## Ga₄PAs₂Sb (space group #38), neutral As-on-P antisite defect (As_P), 32-atom cell
r2SCAN results
calculated widest gap near the Fermi level: 0.204 eV
calculated gap between filled and empty levels: 0.204 eV

## Co₂AlSi₂ (space group #164), Sb at the Si position (Sb_Si), 1 in 18
vdW-DF3-opt1 results
density of states within about 0.4 eV of the Fermi level: 0.308 states/eV per atom

## (110) NiFe₂Se₄ surface (space group #12), 9.9 Å film
PBEsol results
net moment: 0.33 μB per atom

## Pd₃Au₂Al (space group #65)
vdW-DF3-opt1 results
density of states within about 0.4 eV of the Fermi level: 0.297 states/eV per atom

## Cs3Li3Fe3AsS5 (space group P1), far pair
HSE06 results
remark: doubtful
calculated widest gap near the Fermi level: 1.070 eV

## La₂PdIn₂ (space group #12)
r2SCAN+SOC results
volume: 29.0 Å³ per atom

## 2H-AgNiO2 (space group P63/mmc)
PBEsol results
density of states within about 0.4 eV of the Fermi level: 0.532 states/eV per atom
spin polarisation near the Fermi level: 53.38 %
largest spin moment on one atom: 0.612 μB
experiment: AgNiO2 (2H delafossite, charge-ordered tripled cell, P6322): ordered moment 1.552 μB (for Ni, 4 K, neutron powder diffraction)

## (111) L12 Cu₃Zn surface, 8.4 Å film
AM05 results
density of states within about 0.2 eV of the Fermi level: 0.389 states/eV per atom

## MoPAs (space group #12), Te at the P position (Te_P), 1 in 12
vdW-DF3-opt2 results
remark: doubtful: it includes the strain energy of another functional's geometry
substitution energy: 1.84 eV

## ScCo2Sn (space group P4/mmm)
PBEsol results
bulk modulus: 148 GPa

## (010) Y₃Si surface (space group #62), 13.6 Å film
PBEsol results
work function: 2.97 eV

## Ru₂Cu₇Al₃ (space group #156), neutral Al-on-Ru antisite defect (Al_Ru) (next to 4 Al, 9 Cu and 1 Ru), 36-atom cell, from the pure elements
r2SCAN results
defect formation energy: -1.18 eV

## PtSi (platinum silicide), (110)-cut slab, about 8 Å thick, with Ge for the outermost Si
r2SCAN-L results
density of states within about 0.2 eV of the Fermi level: 0.457 states/eV per atom

## (0001) TiCo₃ surface (space group #194), 10.3 Å film
PET-OMat-S (machine-learned potential) results
surface energy: 2.19 J/m²

## rhombohedral germanium telluride, Zn at the Ge position (Zn_Ge), 1 in 16
MACE-MPA-0 (machine-learned potential) results
substitution energy: -0.22 eV

## (010) Mg₂CdZnO₄ surface (space group #8), 5.0 Å film
HSE06 results
calculated band gap: 3.22 eV